Computed values

Experimentally, AlPO4 (P3221) has an electronic permittivity of 2.32 (in the basal plane, optical value quoted from Weber's handbook). Within r2SCAN, β-cristobalite aluminum orthophosphate (space group F-43m) is found to have a r2SCAN-calculated ε<sub>inf</sub> of 1.95.